We ran GGA-PBEsol on cubic ruthenium dioxide in Pa-3, No. 205 and found that its mean atomic volume is 9 Å3/atom. In experiments on RuO2 (P42/mnm), the volume is 10.45 Å³/atom (diffraction). We ran GGA-PBEsol on rhombohedral SnLa2MgO6 in R-3, No. 148 (+2.4% uniaxial strain along [0001]) and found that its mean atomic volume is 13 Å3/atom. When monoclinic GaSBr in C2/m, No. 12 is calculated with rVV10, the mean atomic volume is 26 Å3/atom. We ran PBEsol+D4 on B1 zinc oxide (-1% uniaxial strain along [111]) and found that its mean atomic volume is 10 Å3/atom. As measured, unstrained ZnO (P63mc) has a volume of 11.90 Å³/atom (293 K, diffraction).